First-principles data

compound, space group, case, theory, remark, result, lab value
MgBi4O8, "P1, No. 1", "selenium substituting for bismuth (site 3 of 4), 1 in 8", r²SCAN, -, lattice constant a 5.910 Å; lattice constant b 5.974 Å; lattice constant c 6.863 Å; mean distance from the doped site to its 6 nearest neighbours 2.391 Å; change in volume per atom 2.274 %, -
orthorhombic BeSiN2, Pna21, "Nb substituting for Si, 1 in 8", HSE, -, lattice constant a 5.067 Å; lattice constant b 5.784 Å; lattice constant c 4.672 Å; mean distance from the doped site to its 4 nearest neighbours 1.981 Å; change in volume per atom 3.369 %, -
CdSnAs2, "Fdd2, No. 43", -, r²SCAN, -, lattice constant a 8.700 Å; lattice constant b 8.705 Å; lattice constant c 12.01 Å; density 5.562 g/cm³; mean distance to the nearest neighbour 2.635 Å; mean distance from Sn to its 4 nearest neighbours 2.626 Å, "CdSnAs2 (chalcopyrite, I-42d): density = 5.72 g/cm³"
SrPdAs, P63/mmc, -, r²SCAN, -, lattice constant a 4.280 Å; lattice constant c 8.976 Å, "a = 4.242, c = 9.01 Å (295 K, powder XRD)"
Nb2MoVS8, "Pmm2, No. 25", "arsenic substituting for sulfur (next to 1 Mo and 2 Nb), 12.5% As", rVV10, -, lattice constant a 3.239 Å; lattice constant b 12.50 Å; lattice constant c 5.755 Å; mean distance from the doped site to its 3 nearest neighbours 2.732 Å; change in volume per atom 0.832 %, -
BaPt2Zn2, "I4/mmm, No. 139", "strontium substituting for barium, 1 in 5", r²SCAN, -, lattice constant a 4.332 Å; lattice constant c 11.01 Å; mean distance from the doped site to its 16 nearest neighbours 3.413 Å; change in volume per atom -1.107 %, -
GeSi5, "P-6m2, No. 187", -, r²SCAN, -, lattice constant a 3.856 Å; lattice constant c 19.13 Å, -
TlGaF6, R-3, "Hg substituting for Tl, 1 in 4", r²SCAN, -, lattice constant a 5.099 Å; lattice constant c 14.14 Å; mean distance from the doped site to its 6 nearest neighbours 2.189 Å; change in volume per atom -0.405 %, -
Nb2Cr3Si, "P6_3/mmc, No. 194", -, r²SCAN, -, lattice constant a 4.831 Å; lattice constant c 8.121 Å, -
Zr4Ag, "I4/mmm, No. 139", -, r²SCAN, -, lattice constant a 3.211 Å; lattice constant c 21.29 Å, -
LaThPt4Si4, "C2/m, No. 12", "aluminum substituting for silicon (site 2 of 2), 1 in 12", r²SCAN, -, lattice constant a 5.982 Å; lattice constant b 9.819 Å; lattice constant c 6.259 Å; mean distance from the doped site to its 5 nearest neighbours 2.561 Å; change in volume per atom 1.353 %, -
La2RuNi3Si4, "P-4m2, No. 115", -, r²SCAN, -, lattice constant a 4.070 Å; lattice constant c 9.884 Å, -
Ir2Zn2Ga, "P4/mbm, No. 127", "indium substituting for zinc, 1 in 12", r²SCAN, -, lattice constant a 6.298 Å; lattice constant c 3.909 Å; mean distance from the doped site to its 15 nearest neighbours 3.027 Å; change in volume per atom 1.402 %, -
roquesite (CuInS2), -, "gallium substituting for copper, 1 in 8", r²SCAN, -, lattice constant a 5.596 Å; lattice constant c 11.15 Å; mean distance from the doped site to its 4 nearest neighbours 2.340 Å; change in volume per atom 2.886 %, -
As2SSe2, "C2/m, No. 12", "silicon substituting for arsenic (6-fold site), 1 in 12", r2SCAN+D3(BJ), doubtful, lattice constant a 13.58 Å, -
Ti9In3O2, "P-3m1, No. 164", "niobium substituting for titanium (13-fold site), 1 in 18", r²SCAN, -, lattice constant a 5.816 Å; lattice constant c 7.254 Å; mean distance from the doped site to its nearest neighbour 2.210 Å; change in volume per atom 0.267 %, -
Ag4TeO4S, P213, "Ge substituting for S, 1 in 4", r²SCAN, -, lattice constant a 8.751 Å; mean distance from the doped site to its 4 nearest neighbours 1.760 Å; change in volume per atom 0.257 %, -
Fe2Co3Pd3, P-4m2, -, GGA-PBEsol, -, lattice constant a 3.689 Å; lattice constant c 7.277 Å, -
Ni3Ge, -, "film with its surfaces parallel to the (100) planes, about 9 Å thick", GGA-PBEsol, -, lattice constant a 3.589 Å; lattice constant b 6.808 Å; mean distance to the nearest neighbour 2.412 Å; height between the outermost atoms 7.228 Å, -
Hf3Te2, "I4/mmm, No. 139", "bismuth substituting for hafnium (13-fold site), 1 in 15", r2SCAN+D3(BJ), -, lattice constant a 3.729 Å; lattice constant c 18.21 Å; mean distance from the doped site to its 13 nearest neighbours 3.356 Å; change in volume per atom 2.785 %, -
Sn3O4, P21/c, "Ti substituting for Sn (6-fold site), 1 in 12", r2SCAN+rVV10, -, lattice constant a 8.113 Å; lattice constant b 4.828 Å; lattice constant c 5.708 Å; mean distance from the doped site to its 6 nearest neighbours 1.977 Å; change in volume per atom -1.419 %, -
Y2ZnO4, "C2/m, No. 12", "hafnium substituting for yttrium (site 2 of 2), 1 in 8", HSE, -, lattice constant a 13.15 Å; lattice constant b 3.576 Å; lattice constant c 9.551 Å; mean distance from the doped site to its 7 nearest neighbours 2.195 Å; change in volume per atom -2.472 %, -
Hf2Ti3C4, C2/m, -, r²SCAN, -, lattice constant a 10.31 Å; lattice constant b 3.151 Å; lattice constant c 7.702 Å, -
LaW8C9, "R3m, No. 160", far pair, r²SCAN, -, lattice constant a 8.982 Å; lattice constant c 17.22 Å; shortest distance between the two La atoms 5.186 Å, -
SrPtAl2, "R-3m, No. 166", -, r²SCAN, -, lattice constant a 4.324 Å; lattice constant c 17.07 Å; density 6.069 g/cm³; mean distance to the nearest neighbour 2.746 Å; shortest distance between two atoms 2.546 Å, -
RbUAuSe3, Cmcm, -, GGA-PBEsol, -, lattice constant a 4.113 Å; lattice constant b 15.16 Å; lattice constant c 10.53 Å; density 7.666 g/cm³; mean distance to the nearest neighbour 2.756 Å; shortest distance between two atoms 2.543 Å, -
La2Co3RuGe4, "C222, No. 21", -, r²SCAN, -, lattice constant a 5.884 Å; lattice constant b 5.890 Å; lattice constant c 10.16 Å, -
Ni2Ga2Al, -, "film with its surfaces parallel to the (11-20) planes, about 8 Å thick (on the ordered crystal's own axes)", GGA-PBEsol, -, lattice constant a 4.828 Å; lattice constant b 6.944 Å; mean distance to the nearest neighbour 2.385 Å; height between the outermost atoms 6.134 Å, -
TaNbRu3Co3, P-4m2, "Ir substituting for Ru (next to 4 Co, 4 Nb and 4 Ru), 16.7% Ir", r²SCAN, -, lattice constant a 3.772 Å; lattice constant c 7.445 Å; mean distance from the doped site to its 12 nearest neighbours 2.679 Å; change in volume per atom 0.268 %, -
Pd2In3, "P-3m1, No. 164", "lithium substituting for indium (6-fold site), 1 in 18", r²SCAN, "doubtful: the k-mesh, or the interpolation on it, may be too coarse", lattice constant a 4.561 Å; lattice constant c 5.500 Å; mean distance from the doped site to its 6 nearest neighbours 2.769 Å, -
ZrTi2N4, "Cmcm, No. 63", -, r²SCAN, -, lattice constant a 2.980 Å; lattice constant b 9.778 Å; lattice constant c 9.972 Å, -
Ti2V13W12, "I4/mmm, No. 139", close pair, r²SCAN, -, lattice constant a 9.234 Å; lattice constant c 9.267 Å; shortest distance between the two Ti atoms 3.081 Å, -